compound, space group, system, experiment, theory, cell volume per atom [Å³ per atom]
VS, Pmmn, -, VS (P63/mmc): volume = 14.21 Å³/atom (diffraction), r²SCAN, 15.9
CsInWO4BrCl, C2/m, -, -, HSE, 24.3
ScZrSbTe, Pmma, -, -, r2SCAN+rVV10, 25.2
ZrNb3O6, P6322, spin-restricted, -, r²SCAN, 12.3
LiY3Se4, I4/mmm, -, -, LAK, 24.3
Mg4RhPd, P4/nbm, -, -, r²SCAN, 18.6
Na2N, Immm, -, -, rev-vdW-DF2, 24.9
MgAl2S4, Imma, -, MgAl2S4 (Pnma): volume = 19.10 Å³/atom (diffraction), r²SCAN, 18.6
Zn2TaN3, Imm2, -, -, r²SCAN, 12.5
Be2GeSiN4, I-4, -, -, r²SCAN, 8.8
h-GdFeO3, -, -, GdFeO3 (Pnma): volume = 11.50 Å³/atom (diffraction), r2SCAN+U, 12.9
K3TaO4, P2/c, -, -, r2SCAN+rVV10, 15.8